First-principles data

* SrZrRu₆Si₄ (space group P6/mmm, #191), at 2 GPa: DFT-PBEsol density of states within about 0.4 eV of the Fermi energy 0.825 states/eV per atom
* TaWS2Se2 (space group P3m1), +0.5% biaxial strain in the (0001) plane: DFT (LDA) (remark: doubtful) density of states within about 0.4 eV of the Fermi energy 0.350 states/eV per atom
* SRO (SrRuO₃) (space group P4/mmm, #123): DFT-PBEsol density of states within about 0.4 eV of the Fermi energy 0.660 states/eV per atom, max. atomic spin moment ms 1.020 μ_B [observed: SrRuO3 (perovskite, Pnma): ordered moment = 1.4 μB (for Ru, neutron diffraction)]
* Pt4Se7Te (space group Cm): r2SCAN+rVV10 density of states within about 0.4 eV of the Fermi energy 0.253 states/eV per atom
* HfTiV₂S₈ (space group Cmm2, #35): DFT-PBE density of states within about 0.4 eV of the Fermi energy 0.488 states/eV per atom, spin polarization near the Fermi level 63.16 %, max. atomic spin moment ms 1.070 μ_B
* WNbS₃Se (space group Cm, #8): PBE+D3(BJ) density of states within about 0.4 eV of the Fermi energy 0.427 states/eV per atom
* ordered Ta₀.₅Nb₀.₅N (space group P3m1, #156), at 10 GPa: BLYP density of states within about 0.4 eV of the Fermi energy 0.326 states/eV per atom
* HfNbN₂ (space group C2, #5): rev-vdW-DF2 density of states within about 0.4 eV of the Fermi energy 0.331 states/eV per atom
* AgCu₂Al (space group Imm2, #44), -2.4% uniaxial strain along [001], other dimensions held: DFT-PBE density of states within about 0.4 eV of the Fermi energy 0.284 states/eV per atom
* ordered Hf₀.₂Ti₀.₈Se₂ (space group P3̄m1, #164), -1.2% biaxial strain in the (0001) plane: PW91 density of states within about 0.4 eV of the Fermi energy 0.301 states/eV per atom
* Fe6Co5Ni (space group Pmmm): vdW-DF-cx density of states within about 0.4 eV of the Fermi energy 0.894 states/eV per atom, spin polarization near the Fermi level -63.66 %, max. atomic spin moment ms 2.802 μ_B
* Ta₂Mo₂S₇Se (space group P3m1, #156): DFT-PBE density of states within about 0.4 eV of the Fermi energy 0.324 states/eV per atom
* W₄GaS₈ (space group F4̄3m, #216): DFT-r2SCAN (remark: doubtful: the average over energy may be far from the value at the Fermi level itself, and can even change the other way) density of states within about 0.4 eV of the Fermi energy 0.375 states/eV per atom
* Ta (space group I4/mmm): DFT-r2SCAN density of states within about 0.4 eV of the Fermi energy 1.082 states/eV per atom
* RuNi₃Si₈ (space group P4/mmm, #123): DFT-r2SCAN (remark: doubtful) density of states within about 0.4 eV of the Fermi energy 0.231 states/eV per atom
* Pb2Ge5Si5 (space group P3m1), +1.6% biaxial strain in the (0001) plane: DFT-PBEsol density of states within about 0.4 eV of the Fermi energy 0.113 states/eV per atom, strain-induced change in total energy 5.097 meV atom⁻¹, mean in-plane normal stress in the tension-positive convention 2.095 GPa
* Mo12Pt2AgAl (space group P2/m), -3% biaxial strain in the (010) plane: DFT-PBE density of states within about 0.4 eV of the Fermi energy 0.788 states/eV per atom, strain-induced change in total energy 48.62 meV atom⁻¹, mean in-plane normal stress in the tension-positive convention -17.29 GPa
* ordered Ta₀.₂₅Nb₀.₇₅O₂ (space group C2/m, #12), at 15 GPa: DFT-PBE density of states within about 0.4 eV of the Fermi energy 0.404 states/eV per atom
* Fe3AlH (space group Pm-3m), no spin: SCAN density of states within about 0.4 eV of the Fermi energy 1.662 states/eV per atom
* La5Sn3 (space group P63/mcm): DFT-PBE density of states within about 0.4 eV of the Fermi energy 1.143 states/eV per atom
* TiRuIr₂O₈ (space group Pmmm, #47), +2% biaxial strain in the (001) plane, other dimensions held: DFT-PBE density of states within about 0.4 eV of the Fermi energy 0.547 states/eV per atom, strain-induced change in total energy 17.21 meV atom⁻¹, mean in-plane normal stress in the tension-positive convention 12.14 GPa
* TaNb₅As₂P₄ (space group Imm2, #44), +1% uniaxial strain along [001], other dimensions held: SCAN density of states within about 0.4 eV of the Fermi energy 0.235 states/eV per atom
* MoP (space group P63/mmc), started as NiAs type: DFT-PBEsol density of states within about 0.4 eV of the Fermi energy 0.408 states/eV per atom, total energy with respect to the P63/mmc structure 32.26 meV atom⁻¹
* HfMoWTiO₈ (space group Pmmm, #47), +1% biaxial strain in the (100) plane: DFT-PBE (remark: doubtful: the average over energy may be far from the value at the Fermi level itself, and can even change the other way) density of states within about 0.4 eV of the Fermi energy 0.482 states/eV per atom
* NbSi₃C₂Ge₂ (space group P3m1, #156), at 4 GPa: DFT (LDA) density of states within about 0.4 eV of the Fermi energy 0.369 states/eV per atom
* W₃ReS₅Se₃ (space group P3m1, #156): PBE+D3(BJ) density of states within about 0.4 eV of the Fermi energy 0.230 states/eV per atom, spin polarization near the Fermi level 21.23 %, max. atomic spin moment ms 0.353 μ_B
* Sn₄Si₄C₅Ge₃ (space group Pm, #6), -1.5% biaxial strain in the (100) plane: r2SCAN+rVV10 density of states within about 0.4 eV of the Fermi energy 0.127 states/eV per atom
* Mo₃ReS₄Se₄ (space group Pm, #6): DFT (LDA) density of states within about 0.4 eV of the Fermi energy 0.247 states/eV per atom
* TaMo₃S₈ (space group P6̄m2, #187), +4.5% biaxial strain in the (0001) plane, other dimensions held: GFN1-xTB (tight binding) (remark: doubtful: it relaxed to a cell whose proportions differ from the given one's by over 8%) density of states within about 0.4 eV of the Fermi energy 0.250 states/eV per atom, strain-induced change in total energy 40.41 meV atom⁻¹, mean in-plane normal stress in the tension-positive convention 7.436 GPa
* Hf₂TaNbC₄ (space group C2/m, #12), +3.38% shear strain between [010] and [100]: DFT-PBE density of states within about 0.4 eV of the Fermi energy 0.294 states/eV per atom, strain-induced change in total energy 8.960 meV atom⁻¹, σ_shear 7.206 GPa
* Ta2W3NbC6 (space group Cm): WC density of states within about 0.4 eV of the Fermi energy 0.497 states/eV per atom
* Mn₃SnN (space group P4̄m2, #115): DFT-PBE density of states within about 0.4 eV of the Fermi energy 0.896 states/eV per atom, max. atomic spin moment ms 2.293 μ_B [observed: Mn3SnN (Pm-3m): ordered moment = 2.5 μB (powder, for Mn, 250 K, neutron diffraction)]